Computed values

compound, space group, system, observed, theory, remark, result
Ba3As2O8, R-3m, "P substituting for O (2-fold site), 1 in 16", -, DFT-PBEsol, -, computed width of the largest electronic gap close to E_F 2.184 eV; computed E_gap (HOMO-LUMO) 0.083 eV
monoclinic Ba2BiTaO6, -, "substitutional chromium on the bismuth site, 1 in 4", "Ba2BiTaO6 (R-3): band gap 3.2 eV (film, 40 nm, optical absorption)", optPBE-vdW, -, computed width of the largest electronic gap close to E_F 0.980 eV; computed E_gap (HOMO-LUMO) 0.980 eV
triclinic Cu2ZnIn2S5 (copper zinc indium sulfide), "P1, no. 1", "substitutional thallium on the indium site (site 1 of 2), 1 in 8", -, DFT-HSE06, doubtful, computed width of the largest electronic gap close to E_F 1.058 eV
BaAgAuSnSe4, C2, -, -, DFT-HSE06, -, computed width of the largest electronic gap close to E_F 1.130 eV; computed E_gap (HOMO-LUMO) 1.130 eV
ScAl4N5, Cm, "neutral Sc-on-Al antisite (site 3 of 4), 50-atom cell", "Al0.8Sc0.2N (alloy, P63mc): band gap 5.0 eV (film, absorption edge from spectroscopic ellipsometry)", DFT-HSE06, -, computed width of the largest electronic gap close to E_F 4.127 eV; computed E_gap (HOMO-LUMO) 4.127 eV
trigonal ordered Hg0.375Zn0.625S0.375Se0.625, "P3m1, no. 156", "neutral selenium vacancy (site 5 of 5), 48-atom cell", -, DFT-HSE06, -, computed width of the largest electronic gap close to E_F 1.101 eV; computed E_gap (HOMO-LUMO) 1.101 eV
triclinic RbSbS2, "P-1, no. 2", "substitutional nitrogen on the sulfur site (site 4 of 4), 1 in 16", -, DFT-HSE06, -, computed width of the largest electronic gap close to E_F 1.369 eV; computed E_gap (HOMO-LUMO) 1.131 eV; total magnetization of the cell 1 μB; largest atomic spin magnetic moment 0.423 μB
perovskite YTiO3, Pnma, "Sc substituting for Y, 1 in 8", "undoped YTiO3 (perovskite, Pnma): band gap 1.0 eV (Mott insulator)", r²SCAN0, doubtful, computed width of the largest electronic gap close to E_F 3.341 eV
NaAg2BiBr6, R3, -, -, DD-r²SCANH, -, computed width of the largest electronic gap close to E_F 4.352 eV; computed E_gap (HOMO-LUMO) 4.352 eV
monoclinic InGaSe3 (indium gallium selenide), "Cc, no. 9", -, -, RS-DDH, -, computed width of the largest electronic gap close to E_F 1.889 eV; computed E_gap (HOMO-LUMO) 1.889 eV
beta-HgB4O7, -, "substitutional gallium on the mercury site, 1 in 4", -, DFT-PBEsol, -, computed width of the largest electronic gap close to E_F 3.494 eV; computed E_gap (HOMO-LUMO) 0.197 eV
monoclinic LiGaSi2O6, "C2/c, no. 15", "substitutional bismuth on the silicon site, 1 in 8", -, DFT-r2SCAN, -, computed width of the largest electronic gap close to E_F 2.890 eV; computed E_gap (HOMO-LUMO) 0.674 eV
Na4BrI3, Pm-3m, "S substituting for I, 1 in 12", -, DFT-HSE06, -, computed width of the largest electronic gap close to E_F 2.908 eV; computed E_gap (HOMO-LUMO) 1.790 eV; total magnetization of the cell 1 μB; largest atomic spin magnetic moment 0.497 μB
rhombohedral MgZn2WO6 (magnesium zinc tungsten oxide), "R3, no. 146", -, -, r²SCAN0, -, computed width of the largest electronic gap close to E_F 5.202 eV; computed E_gap (HOMO-LUMO) 5.202 eV
triclinic Fe3Al2Si3 (iron aluminum silicide), "P-1, no. 2", "substitutional tin on the silicon site (6-fold site), 1 in 12", "undoped Fe3Al2Si3 (P-1): band gap 0.18 eV (polycrystal, Arrhenius plot of resistivity)", DFT-r2SCAN, -, computed width of the largest electronic gap close to E_F 0.342 eV; computed E_gap (HOMO-LUMO) 0.342 eV
orthorhombic SrYAgSTe2, "Cmcm, no. 63", "neutral silver antisite on the yttrium site, 36-atom cell", -, DFT-PBEsol, -, computed width of the largest electronic gap close to E_F 0.654 eV; computed E_gap (HOMO-LUMO) 0.000 eV
monoclinic ordered PbZr0.75Ti0.25O3, "Cm, no. 8", "substitutional sulfur on the oxygen site (site 2 of 7), 4.17% S", -, vdW-DF-C09, -, computed width of the largest electronic gap close to E_F 2.007 eV; computed E_gap (HOMO-LUMO) 2.007 eV
2H-MoS2, -, "substitutional iridium on the molybdenum site, 1 in 8", -, HSE06+D3(BJ), -, computed width of the largest electronic gap close to E_F 0.570 eV; computed E_gap (HOMO-LUMO) 0.000 eV
hexagonal-diamond Ge, "P6_3/mmc, no. 194", "substitutional nickel, 1 in 48", -, sX-LDA, doubtful, computed width of the largest electronic gap close to E_F 0.535 eV; total magnetization of the cell 0.000 μB
monoclinic ZrSe2Br2, "C2/m, no. 12", "neutral native selenium interstitial, 30-atom cell", -, vdW-DF, -, computed width of the largest electronic gap close to E_F 0.759 eV; computed E_gap (HOMO-LUMO) 0.759 eV
orthorhombic BaGa2Se4 (barium gallium selenide), "Cccm, no. 66", "substitutional iodine on the selenium site (site 1 of 2), 1 in 16", -, mBEEF, -, computed width of the largest electronic gap close to E_F 2.002 eV; computed E_gap (HOMO-LUMO) 0.000 eV
rhombohedral CsYIn2Br6 (cesium yttrium indium bromide), "R3, no. 146", "substitutional iodine on the bromine site (site 1 of 2), 1 in 18", -, DFT-PBEsol, -, computed width of the largest electronic gap close to E_F 2.671 eV; computed E_gap (HOMO-LUMO) 2.671 eV
trigonal Zr2SnS6 (zirconium tin sulfide), "P-3m1, no. 164", -, -, HSE06+D3(BJ), -, computed width of the largest electronic gap close to E_F 1.718 eV; computed E_gap (HOMO-LUMO) 1.718 eV
tetragonal Na3GaI4 (sodium gallium iodide), "I4/mmm, no. 139", -, -, BEEF-vdW, -, computed width of the largest electronic gap close to E_F 2.302 eV; computed E_gap (HOMO-LUMO) 2.302 eV